First-principles data

According to GGA-PBEsol, AcLuTe3 (actinium lutetium telluride) in Cmcm (remark: without LO-TO splitting) has a highest phonon wavenumber at q = 0 (without LO–TO splitting) of 165 cm^-1.

According to rVV10, Sn3GeS2Se6 in P3m1 (+2.4% uniaxial strain along [1-100], other dimensions held) (remark: without LO-TO splitting) has a highest phonon wavenumber at q = 0 (without LO–TO splitting) of 287 cm^-1.

At the r²SCAN level, KCuO in I4/mmm (+3% biaxial strain in the (001) plane) (remark: without LO-TO splitting) shows a highest phonon wavenumber at q = 0 (without LO–TO splitting) of 584 cm^-1.

At the GGA-PBEsol level, RbIn4I5 (rubidium indium iodide) in I4/m (+0.75% biaxial strain in the (001) plane) (remark: without LO-TO splitting) shows a highest phonon wavenumber at q = 0 (without LO–TO splitting) of 113 cm^-1.

At the SevenNet-0 (machine-learned potential) level, HfSiC2 in R3m (remark: without LO-TO splitting) shows a highest phonon wavenumber at q = 0 (without LO–TO splitting) of 775 cm^-1.

According to GGA-PBEsol, Sc3InO (scandium indium oxide) in Pm-3m (remark: without LO-TO splitting) has a highest phonon wavenumber at q = 0 (without LO–TO splitting) of 468 cm^-1.

According to r²SCAN, IrAg2CuAl4 in P3m1 (remark: without LO-TO splitting) has a highest phonon wavenumber at q = 0 (without LO–TO splitting) of 380 cm^-1.

In experiments on unstrained BaWO4 (scheelite, tetragonal, I41/a), the highest zone-centre phonon is 924 cm⁻¹ (powder, Raman). At the r²SCAN level, scheelite-type barium tungstate in I41/a (-3% biaxial strain in the (001) plane, other dimensions held) (remark: without LO-TO splitting) shows a highest phonon wavenumber at q = 0 (without LO–TO splitting) of 955 cm^-1.

At the rVV10 level, tungsten difluoride dioxide (WO2F2) in Cmcm (remark: without LO-TO splitting) shows a highest phonon wavenumber at q = 0 (without LO–TO splitting) of 792 cm^-1.

According to r²SCAN, Al5PAs2Sb2 in Imm2 (remark: without LO-TO splitting) has a highest phonon wavenumber at q = 0 (without LO–TO splitting) of 417 cm^-1.

According to PET-MAD-S 1.6 (machine-learned potential), KSrHgSb (potassium strontium mercury antimonide) in F-43m (remark: without LO-TO splitting) has a highest phonon wavenumber at q = 0 (without LO–TO splitting) of 137 cm^-1.

According to SevenNet-l3i5 (machine-learned potential), intermetallic Rh2AuZn3 in Cmmm (remark: without LO-TO splitting) has a highest phonon wavenumber at q = 0 (without LO–TO splitting) of 195 cm^-1.

According to r²SCAN, Ba2SrO3 in Immm (+1.5% uniaxial strain along [010]) (remark: without LO-TO splitting) has a highest phonon wavenumber at q = 0 (without LO–TO splitting) of 335 cm^-1.

At the GGA-PBEsol level, In3GaAl2N6 (indium gallium aluminum nitride) in P3m1 (-1.2% biaxial strain in the (0001) plane) (remark: without LO-TO splitting) shows a highest phonon wavenumber at q = 0 (without LO–TO splitting) of 790 cm^-1.

According to PET-OMat-S (machine-learned potential), intermetallic Cu2Au2Ag in C2/c (+1.5% biaxial strain in the (001) plane, other dimensions held) (remark: without LO-TO splitting) has a highest phonon wavenumber at q = 0 (without LO–TO splitting) of 186 cm^-1.

Experimentally, H2 (P63/mmc) at ambient pressure has a highest zone-centre phonon of 4150 cm⁻¹ (coherent Raman spectroscopy of the Q1(0) vibron). According to HSE06+D3, hydrogen (H) in Pa-3 (at 2 GPa) (remark: without LO-TO splitting) has a highest phonon wavenumber at q = 0 (without LO–TO splitting) of 4368 cm^-1.

According to PET-OMat-S (machine-learned potential), Ga2B4As3Sb3 in P3m1 (+1% biaxial strain in the (0001) plane) (remark: without LO-TO splitting) has a highest phonon wavenumber at q = 0 (without LO–TO splitting) of 633 cm^-1.

According to HSE, diniobium nitride (Nb2N) in R-3m (remark: without LO-TO splitting) has a highest phonon wavenumber at q = 0 (without LO–TO splitting) of 546 cm^-1.

At the SevenNet-l3i5 (machine-learned potential) level, TaTi5C4Si2 in P3m1 (remark: without LO-TO splitting) shows a highest phonon wavenumber at q = 0 (without LO–TO splitting) of 653 cm^-1.

According to SevenNet-l3i5+D3(BJ) (machine-learned potential), Rb2CaMgF6 in Fm-3m (remark: without LO-TO splitting) has a highest phonon wavenumber at q = 0 (without LO–TO splitting) of 473 cm^-1.

In experiments on AlAs (zinc blende, F-43m), the highest zone-centre phonon is 363 cm⁻¹ (Raman). According to r²SCAN, aluminum arsenide (AlAs) in P42/mnm (remark: without LO-TO splitting) has a highest phonon wavenumber at q = 0 (without LO–TO splitting) of 379 cm^-1.

At the rVV10 level, vanadyl arsenate (VAsO5) in P4/nmm (on the lattice of VPO5) (remark: without LO-TO splitting) shows a highest phonon wavenumber at q = 0 (without LO–TO splitting) of 977 cm^-1.

According to r²SCAN, intermetallic NiCu2 in P-3m1 (+1.5% uniaxial strain along [11-20]) (remark: without LO-TO splitting) has a highest phonon wavenumber at q = 0 (without LO–TO splitting) of 262 cm^-1.

At the GGA-PBEsol level, Mg5Cu3 in Cmmm (remark: without LO-TO splitting) shows a highest phonon wavenumber at q = 0 (without LO–TO splitting) of 368 cm^-1.